According to LDA, BiTiSc2O6 (R3) has a calculated band gap of 0.00 eV.

According to PET-OMat-S (machine-learned potential), SnNi5Mg (P4/mmm) has an energy of formation of -0.03 eV per atom.

According to LDA, C12H12Br4CuN2 (P-1) (at 8 GPa) has a calculated band gap of 0.00 eV.

According to rVV10, C20H20F6O4PS12 (P-1) (at 1.5 GPa) has a volume of 10.9 Å³ per atom. In experiments on C20H20F6O4PS12 (P-1) at ambient pressure, the volume is 12.20 Å³/atom (293 K, diffraction).

According to vdW-DF-cx, Co3Pd2 (P4/mmm) has a net moment of 1.21 μB per atom.

At the PBEsol level, 4H-ZnS (P63mc) shows a median energy of the optical transitions of 6.157 eV.

According to rev-vdW-DF2, Lu2S3 (Pnma) has a volume of 20.1 Å³ per atom.

According to SevenNet-l3i5 (machine-learned potential), Ca3SrO12 (C2) has a volume of 13.5 Å³ per atom.

According to HSE06, InB3N3Sb (Cm) (remark: doubtful: it relaxed to a cell whose proportions differ from the given one's by over 8%) has a calculated band gap of 0.00 eV.

At the r2SCAN level, Lu3PBi2 (P-3m1) (-0.75% biaxial strain in the (0001) plane) shows a strain normal to the (0001) plane of 0.589 %.

According to SevenNet-l3i5 (machine-learned potential), NiRuNbHf (P4mm) has a volume of 16.5 Å³ per atom.

According to DD-PBE0, Se2S (P21) has a calculated band gap of 2.63 eV.